At the HSE06 level, chalcopyrite zinc tin antimonide shows a calculated band gap of 0.50 eV. In the lab, it shows a band gap of 0.4 eV.